First-principles data

When AuRhMg₄ (No. 123) is calculated with HSE12s, the bulk modulus B is 67 GPa.

When PtSrO₃ (No. 63) is calculated with HSE06 hybrid DFT, the calculated energy band gap is 2.89 eV.

We ran HSE06 hybrid DFT on CdCu₂SiS₄ (No. 31) and found that its calculated energy band gap is 2.34 eV. Experimentally, it has a band gap of 2.45 eV (wurtz-stannite, 300 K, indirect).

When Rb4SeTe (R-3m) (-3.6% biaxial strain in the (11-20) plane, other dimensions held) is calculated with DFT (PBEsol), the static dielectric constant ε0 is 5.6.

When SiSn (No. 187) (at 0.5 GPa) is calculated with HSE06 hybrid DFT, the ΔV/V is -0.760 %.

When L10-ordered MnIr (+5.4% shear strain between [110] and [001]) is calculated with DFT-LDA, the net magnetic moment μ is 0.00 Bohr magnetons per atom.

We ran HSE06 hybrid DFT on AlGa₂P₂As (No. 119) (at 3 GPa) and found that its calculated energy band gap is 2.07 eV.

We ran r2SCAN meta-GGA on GaAgAu₂ (No. 123) (on the lattice of Pd2AgGa) and found that its nearest-neighbor distance averaged over all atoms is 2.687 Å and its average distance from the Au site to its 13 nearest neighbors is 2.833 Å.

We ran HSE06 hybrid DFT on GaCd₂LiS₄ (No. 121) (-3% biaxial strain in the (001) plane) and found that its calculated lowest direct bandgap is 3.004 eV, its E(ε) − E(0) is 6.746 meV/atom and its average in-plane stress (tensile positive) is -1.626 GPa.

When NbSi₂ (No. 63) is calculated with HSE06 hybrid DFT, the V/N is 14.8 Å3/atom. In the lab, NbSi2 (P6222) shows a volume of 14.60 Å³/atom (diffraction).

We ran DFT (PBEsol) on SnGeSi6 (Pmm2) and found that its lowest zone-center optical phonon frequency (negative if imaginary) is 68.52 cm-1.

We ran optB86b-vdW on Bi₄Zr₄ZnMg₃ (No. 107) (remark: doubtful: it includes the strain energy of another functional's geometry) and found that its formation enthalpy is -0.36 eV per atom.